How well do first-principles methods describe LiOsO3 (R-3c)?

### Lattice constant c
| source | value | notes |
|---|---|---|
| GGA-PBE | 13.22 Å | calculated |
| GGA-PBEsol | 13.01 Å | calculated |
| r²SCAN | 13.06 Å | calculated |
| measured | 13.211 Å | 300 K, neutron powder diffraction |

### Lattice constant a
| source | value | notes |
|---|---|---|
| GGA-PBE | 5.147 Å | calculated |
| r²SCAN | 5.091 Å | calculated |
| GGA-PBEsol | 5.092 Å | calculated |
| measured | 5.07 Å | centrosymmetric R-3c, 300 K, neutron diffraction |
| measured | 5.064 Å | 300 K, neutron powder diffraction |